At the r²SCAN level, Li4ZnN2 [Immm] (no spin) shows a volume per atom of 13 Å3/atom.
At the r²SCAN+rVV10 level, LiHgBr3 [Pnma] shows a volume per atom of 29 Å3/atom.
According to PBE, the K-Li-Bi compound KLi2Bi [Pmmn, #59] has a volume per atom of 30 Å3/atom.
According to r²SCAN+rVV10, MnC2N4 [P-3m1, #164] has a volume per atom of 11 Å3/atom.
According to r²SCANh, the barium strontium oxide BaSrO2 [P4/mmm, #123] has a volume per atom of 19 Å3/atom.
According to PBE, the sodium chromium fluoride NaCrF3 [P-1, #2] has a volume per atom of 14 Å3/atom.
According to PBE, Ca4LaO10B3 [Cm, #8] has a volume per atom of 13 Å3/atom. In experiments on it, the volume is 13.01 Å³/atom (diffraction).
At the r²SCAN level, VCrSiN4 [Imma, #74] shows a volume per atom of 9 Å3/atom.